First-principles data

Fe2Pt3AuNi2 (Pmm2) was studied in EAM (force field) (remark: without LO-TO splitting), where its highest-frequency Γ mode without LO–TO splitting equals 239 cm^-1.

monoclinic RuCo (P2/m) was studied in MACE-MPA-0 (machine-learned potential) (remark: without LO-TO splitting), where its highest-frequency Γ mode without LO–TO splitting equals 208 cm^-1.

TiSn3O8 (I-42m) was studied in PBE (remark: without LO-TO splitting), where its highest-frequency Γ mode without LO–TO splitting equals 688 cm^-1.

KNaS (Pnma) was studied in PBEsol (remark: without LO-TO splitting), where its highest-frequency Γ mode without LO–TO splitting equals 227 cm^-1.

Within GFN1-xTB (tight binding), β-Si3N4 (P63/m) (remark: without LO-TO splitting) is found to have a highest-frequency Γ mode without LO–TO splitting of 849 cm^-1. When it is measured, the highest zone-centre phonon is 1047 cm⁻¹ (Raman).

1T-niobium diselenide (-0.5% biaxial strain in the (0001) plane) was studied in r²SCAN+rVV10 (remark: without LO-TO splitting), where its highest-frequency Γ mode without LO–TO splitting equals 312 cm^-1.

trigonal Nb$_2$TaP$_3$ (P$\bar{3}$m1) was studied in SevenNet-0 (machine-learned potential) (remark: without LO-TO splitting), where its highest-frequency Γ mode without LO–TO splitting equals 322 cm^-1.

Within SevenNet-0 (machine-learned potential), trigonal SnAgIn$_2$ (P$\bar{3}$m1) (remark: doubtful: it relaxed to a cell whose proportions differ from the given one's by over 8%; without LO-TO splitting) is found to have a highest-frequency Γ mode without LO–TO splitting of 99 cm^-1.

A two-dimensional crystal of tungsten diselenide was studied in PBEsol (remark: without LO-TO splitting), where its highest-frequency Γ mode without LO–TO splitting equals 309 cm^-1.

orthorhombic Sn$_2$AuCo$_5$ (Amm2) was studied in PET-OMat-S (machine-learned potential) (remark: without LO-TO splitting), where its highest-frequency Γ mode without LO–TO splitting equals 235 cm^-1.

ScHfCu2 (P4/mmm) (+1% uniaxial strain along [100], other dimensions held) was studied in MACE-MPA-0 (machine-learned potential) (remark: without LO-TO splitting), where its highest-frequency Γ mode without LO–TO splitting equals 161 cm^-1.

Within MACE-MPA-0 (machine-learned potential), rutile germanium dioxide (remark: without LO-TO splitting) is found to have a highest-frequency Γ mode without LO–TO splitting of 775 cm^-1. Measurements on it find a highest zone-centre phonon of 870 cm⁻¹ (rutile, B2g Raman).

tetragonal GeScGaTe$_4$ (I$\bar{4}$m2) was studied in PET-MAD-S 1.6 (machine-learned potential) (remark: without LO-TO splitting), where its highest-frequency Γ mode without LO–TO splitting equals 219 cm^-1.

trigonal ordered Ge$_{0.25}$Si$_{0.75}$ (P3m1) (at 2 GPa) was studied in PBE (remark: without LO-TO splitting), where its highest-frequency Γ mode without LO–TO splitting equals 496 cm^-1. Experiment gives Ge0.25Si0.75 (diamond-type random alloy, Fd-3m) a highest zone-centre phonon of 502 cm⁻¹ (film, 300 K, Raman scattering).

Within PET-OMat-S (machine-learned potential), ilmenite-type LiNbO3 (R-3) (+2.4% biaxial strain in the (0001) plane) (remark: without LO-TO splitting) is found to have a highest-frequency Γ mode without LO–TO splitting of 731 cm^-1. Experiment gives unstrained LiNbO3 (R-3) a highest zone-centre phonon of 738 cm⁻¹ (powder, Raman scattering).

Within PET-MAD-S 1.6 (machine-learned potential), trigonal ordered Hg$_{0.5}$Zn$_{0.5}$Se (P3m1) (on the lattice of HgZnS2) (remark: without LO-TO splitting) is found to have a highest-frequency Γ mode without LO–TO splitting of 264 cm^-1.